Q: What does HSE06@PBE give for paraelectric CDP?
A: The calculated electronic band gap is 6.83 eV.

Task: estimate the DFT-LDA result for an atomically thin sheet of romarchite (stannous oxide) (thickness of 2 layers).
Answer: calculated electronic band gap 1.06 eV
Measurements on SnO (P4/nmm) find an optical gap of 4.2 eV (nanostructure, 1 layer, electron energy-loss onset).

Q: What does PBE+rVV10L give for the orthorhombic nickel germanide(010) surface [Pnma] (film 3.5 angstroms in thickness)?
A: The calculated electronic band gap is 0.00 eV.

Task: estimate the DFT (PBE) result for the silicon carbide(11-20) surface [P3m1] (film 6.2 angstroms in thickness).
Answer: calculated electronic band gap 0.00 eV
Measurements on bulk SiC (6-layer polytype, P63mc) find a band gap of 3.02 eV (optical).

Task: estimate the DFT (PBE) result for the AlGa2N3(11-20) surface [P3m1] (film 9.5 angstroms in thickness).
Answer: calculated electronic band gap 1.76 eV
Experimentally, AlGa2N3 (alloy, P63mc) has a band gap of 4.09 eV (film, photoluminescence peak).

Task: estimate the HSE06@PBE result for the (001) surface of MgC2 [I4/mmm] (11.2 Å film).
Answer: calculated electronic band gap 3.55 eV

Task: estimate the DFT (PBE) result for an atomically thin sheet of Sn2HfTe5Se.
Answer: calculated electronic band gap 0.00 eV

Task: estimate the vdW-DF-C09 result for TiZrHf2O8 [P2/m].
Answer: calculated electronic band gap 2.30 eV

Q: What does HSE06@PBE give for the α-aluminium oxide(10-11) surface [R-3c] (film 4.0 angstroms in thickness)?
A: The calculated electronic band gap is 5.16 eV.
As measured, bulk Al2O3 (α, R-3c) has a band gap of 8.8 eV (direct).

Task: estimate the DFT (PBEsol) result for Au6AsPS6 [R3].
Answer: calculated electronic band gap 1.36 eV

Q: What does HSE06@PBE give for a (001) thin film of calcium molybdate (thickness ≈ 8 Å)?
A: The calculated electronic band gap is 5.22 eV.

Q: What does DFT (r2SCAN) give for the palladium(111) surface (film 18.2 angstroms in thickness)?
A: The calculated electronic band gap is 0.00 eV.
Experimentally, bulk Pd (Fm-3m) has a band gap of 0 eV (a metal, no gap).

Task: estimate the HSE06@PBE result for an atomically thin sheet of BiSbS3 [Cm] (thickness of 2 layers).
Answer: calculated electronic band gap 1.52 eV

Task: estimate the hybrid DFT (HSE06) result for ordered AlAs0.25P0.75 [P-43m].
Answer: calculated electronic band gap 1.94 eV

Q: What does PBE+rVV10L give for ordered In0.5Al0.5N [P3m1]?
A: The calculated electronic band gap is 0.94 eV.
In experiments on In0.5Al0.5N (alloy, wurtzite, P63mc), the optical gap is 2.56 eV (film, sputtered on sapphire, degenerate n-type 10^20-10^21 cm-3, Burstein-Moss shifted).

Task: estimate the HSE06@PBE result for an atomically thin sheet of alpha-platinum(IV) oxide [P63mc] (number of layers: 1).
Answer: calculated electronic band gap 3.21 eV
As measured, PtO2 (P-3m1) has a band gap of 1.3 eV (film, optical).